Calculations on Sn2Si3Ge5 in #119 (+3% biaxial strain in the (100) plane) with WC yield a cell volume per atom of 25.5 A^3/atom.
With PBEsol, we obtain for MnCo2 in #164 a cell volume per atom of 10.1 A^3/atom.
Calculations on FePtPd6 in #123 with MACE-MPA-0 (machine-learned potential) yield a cell volume per atom of 15.1 A^3/atom.
Calculations on CsPbCl2Br in P4/mmm (-1.2% biaxial strain in the (100) plane) with PBEsol+D3(BJ) yield a cell volume per atom of 35.2 A^3/atom.
Calculations on InGaSb2 in #156 with PBE yield a cell volume per atom of 33.1 A^3/atom.
With rev-vdW-DF2, we obtain for hexagonal GST-124 in #166 a cell volume per atom of 31.1 A^3/atom.
With PBEsol, we obtain for ScCu2 in #139 a cell volume per atom of 14.6 A^3/atom.
Calculations on perovskite potassium magnesium trifluoride with r2SCAN yield a cell volume per atom of 12.6 A^3/atom. Measurements on it find a volume of 12.70 Å³/atom (diffraction).
Calculations on α-quartz SiO2 in P3221 with non-SCC DFTB (tight binding) yield a cell volume per atom of 12.3 A^3/atom. Measurements on it find a volume of 13.03 Å³/atom (diffraction).
With WC, we obtain for B20 NiSi in P213 a cell volume per atom of 11.2 A^3/atom. Experimentally, NiSi (Pnma) has a volume of 12.09 Å³/atom (diffraction).
With PW91, we obtain for MgHg4Se3Te2 in #160 a cell volume per atom of 32.5 A^3/atom.
With PBE, we obtain for Ni13Ga8Ge in #12 a cell volume per atom of 12.3 A^3/atom.
With r2SCAN, we obtain for CsCl-type cobalt monosilicide in #221 a cell volume per atom of 10.5 A^3/atom.
Calculations on InAlN2 in #156 with PBE yield a cell volume per atom of 13.3 A^3/atom.
Calculations on nickel in #194 with MACE-MPA-0 (machine-learned potential) yield a cell volume per atom of 10.9 A^3/atom. In the lab, Ni (Fm-3m) shows a volume of 10.94 Å³/atom (293 K, diffraction).
Calculations on Cu in Fm-3m with PET-OMat-S (machine-learned potential) yield a cell volume per atom of 11.8 A^3/atom. As measured, it has a volume of 11.81 Å³/atom (diffraction).
Calculations on TiTa4NbC6 in #156 with PET-OMat-S (machine-learned potential) yield a cell volume per atom of 11.1 A^3/atom.
With EAM (force field), we obtain for Ti2CuAl in #65 (at 2 GPa) a cell volume per atom of 15.7 A^3/atom.
Calculations on Ge2ScGaS5 in P3m1 with LDA yield a cell volume per atom of 18.7 A^3/atom.
Calculations on Sn2SiGe3 in P3m1 with LDA yield a cell volume per atom of 24.9 A^3/atom.
With PBE, we obtain for R8 Si in R-3 a cell volume per atom of 18.3 A^3/atom. Measurements on Si (Fd-3m) find a volume of 20.02 Å³/atom (300 K, diffraction).
Calculations on Na2MnGe2O6 in Fdd2 with PBE+U yield a cell volume per atom of 15.1 A^3/atom.
With SevenNet-l3i5 (machine-learned potential), we obtain for R-phase BFO (at 5 GPa) a cell volume per atom of 11.8 A^3/atom. As measured, BiFeO3 (R3c) at ambient pressure has a volume of 12.40 Å³/atom (10 K, diffraction).
Calculations on GeVCSn in #25 with MACE-MPA-0 (machine-learned potential) (remark: doubtful: it relaxed to a cell whose proportions differ from the given one's by over 8%) yield a cell volume per atom of 18.2 A^3/atom.
Calculations on hafnium orthosilicate in #3 with SevenNet-l3i5+D3(BJ) (machine-learned potential) yield a cell volume per atom of 15.3 A^3/atom. Experimentally, HfSiO4 (I41/amd) has a volume of 10.73 Å³/atom (diffraction).
With LDA, we obtain for tetragonal perovskite monostrontium ruthenate in #140 (+1.2% uniaxial strain along [110]) a cell volume per atom of 11.6 A^3/atom. In the lab, unstrained SrRuO3 (Pnma) shows a volume of 12.08 Å³/atom (diffraction).
Calculations on 4H-germanium (+1.5% biaxial strain in the (0001) plane) with PBE yield a cell volume per atom of 24.6 A^3/atom. When unstrained Ge (Fd-3m) is measured, the volume is 22.63 Å³/atom (diffraction).
With PBEsol, we obtain for In6Te7 in P21/m (at 6 GPa) a cell volume per atom of 26.6 A^3/atom.
With r2SCAN, we obtain for Sc2YGaAs4 in Pmmm (at 5 GPa) a cell volume per atom of 20.3 A^3/atom.
Calculations on Mg2Cd2SeTe3 in #8 (-1.6% uniaxial strain along [001]) with r2SCAN yield a cell volume per atom of 32.5 A^3/atom.
Calculations on Ir2Ni2SiGe in #156 with PBE yield a cell volume per atom of 13.1 A^3/atom.
With PET-OMat-S (machine-learned potential), we obtain for LiPbTiH6 in #216 (-1% biaxial strain in the (001) plane) a cell volume per atom of 11.5 A^3/atom.